Simulation summary

Calculations on TaVMn4Ga2 in I4/mmm with DFT-PBEsol (remark: doubtful; without LO-TO splitting) yield a highest zone-center phonon frequency of 310 cm⁻¹. Experiment gives BaO (NaCl type, Fm-3m) a smallest direct gap of 3.98 eV (single crystal, 2 K, direct gap at X point). With MGGAC, we obtain for NiAs-type baria in P63/mmc a calculated smallest direct gap of 3.075 eV. Calculations on CoIrGe2 in Pmn21 (uniaxial strain ε = +2% along [010]) with DFT-PBEsol (remark: without LO-TO splitting) yield a highest zone-center phonon frequency of 289 cm⁻¹. With DFT-PBEsol, we obtain for BeCd4Se5 in I-4 (remark: doubtful) a static dielectric constant of 10.9. With DFT-PBEsol, we obtain for Au6Pd in P4/mmm a density of states within about 0.2 eV of the Fermi level of 0.310 states/eV per atom, a shear modulus (Hill average) of 36.08 GPa, a Young's modulus (Hill average) of 100.4 GPa, an elastic constant C11 of 179.6 GPa, an elastic constant C12 of 146.1 GPa and an elastic constant C13 of 138.4 GPa. With DFT-PBEsol, we obtain for RbBeP in P-6m2 (at the lattice parameters of RbBeAs) (remark: without LO-TO splitting) a highest zone-center phonon frequency of 500 cm⁻¹. Calculations on NbCo5 in Cmmm with MACE-MPA-0 (machine-learned potential) yield a volume of 11.9 Å³ per atom. With hybrid DFT (HSE06), we obtain for Pb4Se2STe in Cm (-1% uniaxial strain along [001]) a lattice constant a of 14.60 Å, a lattice constant b of 4.395 Å, a lattice constant c of 7.524 Å, a density of 7.996 g/cm³, a mean distance to the nearest neighbour of 3.043 Å and a shortest distance from S to its first shell of neighbours of 2.965 Å. Calculations on Ag2CdSiTe4 in I-42m with DFT (LDA) (remark: doubtful: it includes the strain energy of another functional's geometry) yield a formation energy of -0.08 eV per atom. Calculations on Ca4Ru3IrGa2Si2 in Fmm2 with DFT-PBEsol yield a calculated band gap of 0.00 eV. With DFT (r2SCAN), we obtain for Ta9Sn2Pb in C2/m (remark: doubtful) an energy of mixing from Ta3Sn and Ta3Pb in the P4/mmm structure of 0.223 meV/atom. Measurements on GaAs (F-43m) find a volume of 22.59 Å³/atom (diffraction). Calculations on gallium monoarsenide with GFN1-xTB (tight binding) yield a volume of 24.1 Å³ per atom.